DFT results

With r2SCAN, we obtain for NiSiSe (P213) a volume of 15 Å³ per atom.
With r2SCAN, we obtain for KNa2Ag3Sb2 (R-3m) a volume of 27 Å³ per atom.
With r2SCAN+rVV10, we obtain for Li4Ge3Te6 (C2) a volume of 26 Å³ per atom.
Calculations on CuFe2GaTe4 (I-42m) with r2SCAN+rVV10 yield a volume of 27 Å³ per atom.
Calculations on anti-K2NiF4-type Ba4Bi2O with r2SCAN+rVV10 yield a volume of 37 Å³ per atom.
Calculations on Li2Mg2Te3 (R-3m) with r2SCAN+rVV10 yield a volume of 29 Å³ per atom.
Calculations on La3ScO (Pm-3m) with r2SCAN yield a volume of 27 Å³ per atom.
Calculations on HfTi2Sb (I-4) with r2SCAN yield a volume of 20 Å³ per atom.
Calculations on Sn2ClF3 (P213) with r2SCAN+rVV10 yield a volume of 19 Å³ per atom. Measurements on Sn2ClF3 (P212121) find a volume of 20.39 Å³/atom (diffraction).
With r2SCAN, we obtain for LaGeSi (I-4m2) a volume of 23 Å³ per atom.
With HSE06, we obtain for NaTlO2 (R-3m) a volume of 13 Å³ per atom.
With r2SCAN, we obtain for Sr2CaC3S (P21/m) (no spin) a volume of 20 Å³ per atom.